crystal	symmetry	system	functional	volume [Å³/atom]	experimental value
CsCl-type AuLi	Pm-3m	-	optB86b-vdW	14.8	-
NbBiLi₂O₆	Amm2, #38	-	PBEsol	15.1	-
rhabdophane-type CePO₄	-	-	PBEsol	15.6	CePO4 (P21/c): volume 12.50 Å³/atom (diffraction)
MoTi	Cmmm, #65	at 4 GPa	PET-OMat-S (machine-learned potential)	15.6	-
2H-CoBaO₃	P6₃/mmc, #194	-	PBEsol	12.9	CoBaO3 (P-6m2): volume 13.11 Å³/atom (diffraction)
HfAl₂MgO₆	P4/mmm, #123	-	PBEsol	9.4	-
ScAl3N4	P-43m	-	PBEsol	11.4	-
SnZrGe₃SiN₈	Pm, #6	-	optB88-vdW	13.8	-